* beryllium zinc telluride BeZnTe2 [No. 8]: HSE06 calculated widest DOS gap near the Fermi level E_F 2.776 eV, calculated highest occupied to lowest unoccupied eigenvalue gap 2.776 eV
* palmierite-type Sr3V2O8, In replacing Sr (10-fold site), In doping level: 16.7%: HSE06 (remark: doubtful) calculated widest DOS gap near the Fermi level E_F 1.824 eV, net spin magnetization integrated over the cell 0.500 μB, highest spin magnetic moment among all atomic sites 0.239 μB [experiment: undoped Sr3V2O8 (R-3m): band gap = 3.75 eV (powder, UV-vis diffuse reflectance)]